DFT results

SevenNet-l3i5 (machine-learned potential) run on hexagonal HfNbAlC (P-6m2) finished: polycrystalline transverse sound velocity = 2.868 km s⁻¹, Debye temperature ΘD from the average sound velocity = 379.7 K
MACE-MPA-0 (machine-learned potential) run on IrNi2Cu (I4/mmm) finished: polycrystalline transverse sound velocity = 2.711 km s⁻¹, Debye temperature ΘD from the average sound velocity = 392.6 K
SevenNet-l3i5 (machine-learned potential) run on monoclinic LuScTi2O7 (C2/m) finished: polycrystalline transverse sound velocity = 3.085 km s⁻¹, Debye temperature ΘD from the average sound velocity = 429.4 K
GGA-PBEsol run on 2H-Si0.5Ge0.5 finished: polycrystalline transverse sound velocity = 3.811 km s⁻¹, Debye temperature ΘD from the average sound velocity = 453.2 K
GGA-PBEsol run on fcc Pd finished: polycrystalline transverse sound velocity = 2.089 km s⁻¹, Debye temperature ΘD from the average sound velocity = 287.9 K [measured: transverse speed of sound = 2.005 km/s (cubic, 0 K), Debye temperature = 274 K (bulk value)]
PET-OMAD-S (machine-learned potential) run on Si (Ia-3) finished: polycrystalline transverse sound velocity = 3.866 km s⁻¹, Debye temperature ΘD from the average sound velocity = 490.9 K [measured: Debye temperature = 517 K (polycrystal, calorimetric, low-temperature heat capacity); Si (Fd-3m): transverse speed of sound = 5.34 km/s]
DFT-LDA run on InAlPSb (Pmm2) finished: polycrystalline transverse sound velocity = 2.614 km s⁻¹, Debye temperature ΘD from the average sound velocity = 291.6 K
GGA-PBEsol run on α-Al finished: polycrystalline transverse sound velocity = 3.576 km s⁻¹, Debye temperature ΘD from the average sound velocity = 470.9 K [measured: transverse speed of sound = 3100 m/s (fcc, 293 K), Debye temperature = 390 K (fcc, 298 K)]
GFN1-xTB (tight binding) run on orthorhombic Pb3CdTe4 (Imma) finished: polycrystalline transverse sound velocity = 2.012 km s⁻¹, Debye temperature ΘD from the average sound velocity = 215.7 K
PBE+D3 run on face-centered cubic Au finished: polycrystalline transverse sound velocity = 1.018 km s⁻¹, Debye temperature ΘD from the average sound velocity = 133.8 K [measured: transverse speed of sound = 1190 m/s (fcc), Debye temperature = 165 K (compiled low-temperature limit)]
BLYP run on hexagonal CoRu (P6_3/mmc) finished: polycrystalline transverse sound velocity = 3.226 km s⁻¹, Debye temperature ΘD from the average sound velocity = 455.3 K
GGA-PBE run on AlIn (R-3m) finished: polycrystalline transverse sound velocity = 1.004 km s⁻¹, Debye temperature ΘD from the average sound velocity = 121.0 K